Computed values

Q: What does r2SCAN meta-GGA give for YNbO4 in P21/c (remark: doubtful)?
A: The mean electron mass is 0.71 m_e.

Q: What does r²SCAN+rVV10 give for Pb3STe2 in P-3m1?
A: The theoretical band gap is 0.86 eV.

Task: estimate the r2SCAN meta-GGA result for RbScGeBr3Cl3 in P1.
Answer: volume 33.8 Å³/atom

Q: What does HSE06 hybrid DFT give for YCu4Ga2 in I4/mmm?
A: The density of states within about 0.2 eV of the Fermi level is 0.249 states/eV per atom.

Q: What does DFT (PBEsol) give for Cu2SiS3 in Cmc21 (-3% (001) biaxial strain) (remark: without LO-TO splitting)?
A: The top optical phonon is 570 cm-1.

Task: estimate the r²SCAN0 result for In4AlSb5 in I-4.
Answer: theoretical smallest direct gap 1.610 eV

Q: What does DFT-LDA give for SrCaAuAl in Amm2?
A: The volume is 27.2 Å³/atom.

Q: What does DFT (PBEsol) give for CSi5 in Imm2 (remark: without LO-TO splitting)?
A: The top optical phonon is 749 cm-1.

Q: What does DFT (PBEsol) give for Mg2Cd3Te5 in I-4m2 (+0.8% axial strain in the [100] direction)?
A: The lowest optical phonon at the zone centre (negative if imaginary) is 28.29 cm⁻¹.

Q: What does DFT (PBEsol) give for TiRu in P4/mmm?
A: The theoretical band gap is 0.00 eV.
Measurements on TiRu (B2, Pm-3m) find a band gap of 0 eV (a metal, no gap).

Task: estimate the r²SCAN+rVV10 result for Mg3Zn2Cu in Cmmm.
Answer: energy of formation -0.05 eV/atom

Task: estimate the r2SCAN meta-GGA result for MgCdHg2S4 in P3m1.
Answer: lowest optical phonon at the zone centre (negative if imaginary) 21.03 cm⁻¹, mean lattice thermal conductivity at 300 K 2.161 W/(m K), lattice thermal conductivity across the c axis at 300 K 2.844 W/(m K), lattice thermal conductivity along the c axis at 300 K 0.795 W/(m K) and mean lattice thermal conductivity at 300 K with a single isotope of each element 2.204 W/(m K)

Q: What does DFT (PBEsol) give for elpasolite K2LiAlH6?
A: The lowest optical phonon at the zone centre (negative if imaginary) is 152.8 cm⁻¹, the mean electronic relative permittivity is 3.673, the long-wavelength refractive index (mean over directions) is 1.917 and the birefringence (extraordinary less ordinary index) is 0.000.

Q: What does DFT (PBEsol) give for Pb6S2Te3Se in Cm?
A: The energy of formation is -0.45 eV/atom.

Task: estimate the HISS result for Mn6InGaC2 in Fm-3m (-1% axial strain in the [001] direction).
Answer: net moment 2.40 μB/atom

Q: What does DFT (PBEsol) give for SrInSnH in P3m1?
A: The hole mass (harmonic mean over directions) is 0.093 m_e, the shear modulus (Hill average) is 27.65 GPa, the Young's modulus (Hill average) is 67.48 GPa, the elastic constant C11 is 100.8 GPa and the elastic constant C12 is 32.53 GPa.

Task: estimate the HSE06 hybrid DFT result for BaNbSbO6 in Cm.
Answer: theoretical band gap 4.69 eV

Q: What does mBEEF give for Cs2MoOBr5 in I4mm?
A: The net moment is 0.11 μB/atom.

Task: estimate the r²SCAN+SOC result for cubic Pt3Al (-0.75% axial strain in the [111] direction).
Answer: theoretical band gap 0.00 eV

Task: estimate the LAK result for CsRb2Au3Bi2 in R-3m.
Answer: volume 38.2 Å³/atom

Task: estimate the M06-SX result for NaBiSe2 in R3m.
Answer: theoretical smallest direct gap 2.096 eV

Task: estimate the HSE06 hybrid DFT result for GaAl2N3 in I-4m2 (+0.8% axial strain in the [100] direction).
Answer: theoretical smallest direct gap 4.534 eV
In experiments on GaAl2N3 (alloy, P63mc), the band gap is 4.87 eV (film, optical transmittance and reflectance).

Q: What does DFT (PBEsol) give for Sn4PbGeSi2 in Cm (+1.5% (001) biaxial strain) (remark: without LO-TO splitting)?
A: The top optical phonon is 343 cm-1.

Task: estimate the HISS result for Mg6GaSn in Amm2.
Answer: theoretical band gap 0.00 eV